First-principles data

Calculations on CoRu3 (Imm2, No. 44) (+3% strain along [010], no Poisson relaxation) with PET-OMat-S (machine-learned potential) yield a strain energy E_s of 17.44 meV per atom and a uniaxial stress (tension positive) of 13.84 GPa.
Measurements on unstrained Y2O3 (Ia-3) find a volume of 14.87 Å³/atom (diffraction). With PET-OMAD-S (machine-learned potential), we obtain for cubic Y2O3 (Ia-3) (-1% biaxial strain in the (001) plane) a cell volume per atom of 14.5 Å^3/atom.
Calculations on Sn2VTiS8 (C2/m, No. 12) with DFT-LDA (remark: doubtful: it includes the strain energy of another functional's geometry) yield a formation energy of -0.78 eV atom⁻¹.
As measured, unstrained Sr2ZnTeO6 (C2/m) has a band gap of 4.14 eV (powder, 298 K, diffuse reflectance). Calculations on Sr2ZnTeO6 (C2/m) (+1.5% biaxial strain in the (001) plane) with HSE06@PBE yield a calculated VBM–CBM gap of 3.04 eV.
With PBE+D3(BJ), we obtain for BiLiO2 (P-6m2, No. 187) (remark: without LO-TO splitting) an ω_max(Γ) of 362 cm⁻¹.
With DFT (PBEsol), we obtain for VCuKN2 (P-4m2, No. 115) (-1.5% biaxial strain parallel to (001)) a lattice strain Δd/d_0 of the (001) planes of 0.669 %.
Calculations on Zn8Cr4Ca (I4/mmm, No. 139) with DFT (PBE) yield a cell volume per atom of 16.0 Å^3/atom.
In experiments on Ba2NiWO6 (Fm-3m), the ordered moment is 2.3 μB (perovskite, for Ni, neutron diffraction). Calculations on barium nickel tungstate (Fm-3m, No. 225) with revPBE yield a largest local magnetic moment (spin contribution) of 1.606 μ_B.
Calculations on NaPt2S3 (R-3m) with DFT (PBEsol) (remark: without LO-TO splitting) yield an ω_max(Γ) of 356 cm⁻¹.
Calculations on Ta3Nb2C5 (C2/m) with DFT (PBE) yield a unit-cell edge length a of 10.52 Å, a unit-cell parameter b of 3.166 Å, a unit-cell parameter c of 7.762 Å, a theoretical density of 11.65 g/cm³, a ⟨d_NN⟩ of 2.230 Å and a conventional unit cell angle β of 119.5 deg.
With r²SCAN+D3(BJ), we obtain for Mo4S3Se4Te (Cm, No. 8) (+0.8% strain applied along the [010] axis) a direction-averaged hole mass m_h (harmonic mean) of 0.965 m_e, a strain energy E_s of 0.649 meV per atom and a uniaxial stress (tension positive) of 1.395 GPa.
Calculations on InGaSTe (Pm) (+1.6% biaxial strain in the (001) plane) with AM05 yield a direction-averaged hole mass m_h (harmonic mean) of 1.191 m_e.
With SevenNet-0 (machine-learned potential), we obtain for Y211 (Immm, No. 71) a wavenumber of the lowest-lying optical phonon at the Brillouin zone centre (negative if imaginary) of -57.86 cm⁻¹.
With PET-OMat-S (machine-learned potential), we obtain for zinc-blende AlP (F-43m) (+3% biaxial strain in the (111) plane, other dimensions held) a strain energy E_s of 22.69 meV per atom and an average in-plane stress (σ_xx + σ_yy)/2 (tensile > 0) of 5.425 GPa.
Calculations on cobalt aluminide (P213, No. 198) with DFT (PBE) (remark: without LO-TO splitting) yield an ω_max(Γ) of 403 cm⁻¹.
With DFT (PBE), we obtain for ZnCdS2 (P3m1, No. 156) (remark: doubtful) an ε(0) of 10.0.
Calculations on AgNaClBr (R3m, No. 160) (+3% biaxial strain parallel to (0001)) with DFT (PBE) yield a cell volume per atom of 25.0 Å^3/atom.
With DFT (PBEsol), we obtain for Nb5SiC6 (P31m) a cell volume per atom of 12.4 Å^3/atom.
With DFT (PBEsol), we obtain for ZnCdSe2 (R3m, No. 160) a unit-cell edge length a of 4.127 Å, a unit-cell parameter c of 20.41 Å, a theoretical density of 5.555 g/cm³ and a ⟨d_NN⟩ of 2.488 Å.
Calculations on a 2D sheet of InScSe2Te with MS2 (remark: doubtful) yield an ionization potential of 5.14 eV.
Calculations on a 2D sheet of Sn2SO with SCAN yield a calculated VBM–CBM gap of 1.75 eV.
With AM05, we obtain for HfZrO4 (P-4m2, No. 115) (+2% biaxial strain parallel to (001)) a cell volume per atom of 11.4 Å^3/atom.
Calculations on Ta2ZrC3 (P-3m1, No. 164) (+0.8% strain applied along the [0001] axis) with DFT (PBEsol) yield a cell volume per atom of 11.5 Å^3/atom.
Calculations on PtTlRbI6 (F-43m, No. 216) with HSE06@PBE yield a calculated direct band gap of 0.855 eV.
Calculations on Pb5Se3Te2 (C2/m, No. 12) ((0001) biaxial strain, ε_∥ = -2.4%, ε_⊥ = 0) with rev-vdW-DF2 yield a calculated VBM–CBM gap of 0.26 eV.
In experiments on unstrained TiN (rock-salt (B1), Fm-3m), the band gap is 0 eV (a metal, no gap). Calculations on δ-titanium nitride (using the GaN cell parameters) with WC yield a calculated VBM–CBM gap of 0.00 eV.
With revTPSS, we obtain for Fe2Pt3Ni (P2/m) (+4.5% shear strain between [001] and [010]) a calculated VBM–CBM gap of 0.00 eV.
With r2SCAN meta-GGA, we obtain for Nb2TaZrHfN5 (Imm2, No. 44) ([001]–[100] shear strain: +1.2%) a ⟨d_NN⟩ of 2.198 Å, a shortest bond length from N to its first coordination sphere of 2.167 Å and a maximum first-shell N–neighbour separation r_max of 2.340 Å.
With DFT (PBEsol), we obtain for NiMnB2P2 (Pm, No. 6) (-1.2% biaxial strain parallel to (010)) a density of states within about 0.2 eV of the Fermi energy of 0.412 states/eV per atom, an electron spin polarization in an energy window around E_F of -5.31 %, a largest local magnetic moment (spin contribution) of 1.481 μ_B, a strain energy E_s of 3.292 meV per atom and an average in-plane stress (σ_xx + σ_yy)/2 (tensile > 0) of -4.177 GPa.
Calculations on B4N3P (P-6m2) with PBEsol+D3(BJ) yield a cell volume per atom of 10.2 Å^3/atom.
Calculations on Hg3STe2 (P3m1, No. 156) (-0.75% strain applied along the [0001] axis) with DFT-LDA yield a cell volume per atom of 30.4 Å^3/atom.
Experiment gives PtGe (Pnma) a volume of 16.08 Å³/atom (diffraction). Calculations on PtGe (P213) with r2SCAN meta-GGA yield a cell volume per atom of 16.5 Å^3/atom.